{"compound": "β-Si3N4", "space_group": "P63/m", "method": "HSEsol", "calculated band gap [eV]": 5.6, "measured": "Si3N4 (amorphous): band gap 5.0 eV (stoichiometric)"}
{"compound": "HfTiGe2O8", "space_group": "Pm", "method": "PBE0", "calculated band gap [eV]": 6.0}
{"compound": "AgInTe2", "space_group": "P-4m2", "method": "AM05", "calculated band gap [eV]": 0.0, "measured": "AgInTe2 (I-42d): band gap 0.96 eV"}
{"compound": "δ-HfN(001) surface", "system": "4.5 Å film", "method": "DFT (r2SCAN)", "calculated band gap [eV]": 0.0, "measured": "bulk HfN (Fm-3m): band gap 0 eV (a metal, no gap)"}
{"compound": "TaVC2(110) surface", "space_group": "P4/mmm", "system": "8.7 Å film", "method": "DFT (r2SCAN)", "calculated band gap [eV]": 0.0}
{"compound": "ilmenite-type ZnGeO3", "space_group": "R-3", "method": "DFT-LDA", "calculated band gap [eV]": 2.1}
{"compound": "ordered Ba0.75Ca0.25FCl", "space_group": "I4mm", "method": "PBE0@PBE", "calculated band gap [eV]": 7.6}
{"compound": "ordered Ga0.5Al0.5N(11-20) surface", "space_group": "P3m1", "system": "9.4 Å film", "method": "GLLB-SC", "calculated band gap [eV]": 4.4}
{"compound": "KCl", "system": "thin (001)-oriented layer, about 12 Å thick", "method": "DFT (PBEsol)", "calculated band gap [eV]": 5.0}
{"compound": "ordered CdS0.2Te0.8", "space_group": "R3m", "method": "DFT-LDA", "calculated band gap [eV]": 0.2}
{"compound": "ordered Si0.375Ge0.625", "space_group": "P1", "method": "TPSS", "calculated band gap [eV]": 0.0}
{"compound": "Sc2Ni2In(100) surface", "space_group": "P4/mbm", "system": "3.5 Å film", "method": "DFT (r2SCAN)", "calculated band gap [eV]": 0.0}
{"compound": "PbF2", "space_group": "P212121", "method": "HSEsol", "calculated band gap [eV]": 5.4, "measured": "PbF2 (phase not stated): band gap 5.8 eV (300 K)"}
{"compound": "LaYN2", "space_group": "P4/mmm", "method": "B3LYP", "calculated band gap [eV]": 1.1}
{"compound": "Cu2Al3", "system": "thin (010)-oriented layer, about 9 Å thick ({331} on the underlying cubic axes)", "method": "DFT (PBE)", "calculated band gap [eV]": 0.0}
{"compound": "β-Y2Si2O7(110) surface", "space_group": "C2/m", "system": "16.3 Å film", "method": "HSE06@PBE", "calculated band gap [eV]": 5.9}
{"compound": "hexagonal LiO(11-20) surface", "space_group": "P63/mmc", "system": "6.3 Å film", "method": "HSE06@PBE", "calculated band gap [eV]": 4.4, "measured": "bulk LiO (P63/mmc): optical gap 3.0 eV (powder, 295 K, UV/Vis diffuse reflectance)"}
{"compound": "Cu", "space_group": "Fm-3m", "system": "(001) surface, 3.6 Å film", "method": "BLYP", "calculated band gap [eV]": 0.0, "measured": "bulk Cu (Fm-3m): band gap 0 eV (a metal, no gap)"}
{"compound": "RuB2", "space_group": "Pmmn", "method": "WC", "calculated band gap [eV]": 0.0, "measured": "band gap 0 eV (a metal, no gap)"}
{"compound": "TiSiO4", "space_group": "I41md", "method": "DFT-LDA", "calculated band gap [eV]": 1.5}
{"compound": "Al3PN2", "space_group": "Cmc21", "method": "hybrid DFT (HSE06)", "calculated band gap [eV]": 3.5}
{"compound": "Si2GeN4", "space_group": "P21/m", "method": "DFT (PBE)", "calculated band gap [eV]": 3.7}
{"compound": "LiMgAs", "space_group": "F-43m", "method": "DFT-LDA", "calculated band gap [eV]": 1.3}
{"compound": "In2GaPAs2(11-20) surface", "space_group": "P3m1", "system": "4.2 Å film", "method": "hybrid DFT (HSE06)", "calculated band gap [eV]": 2.3}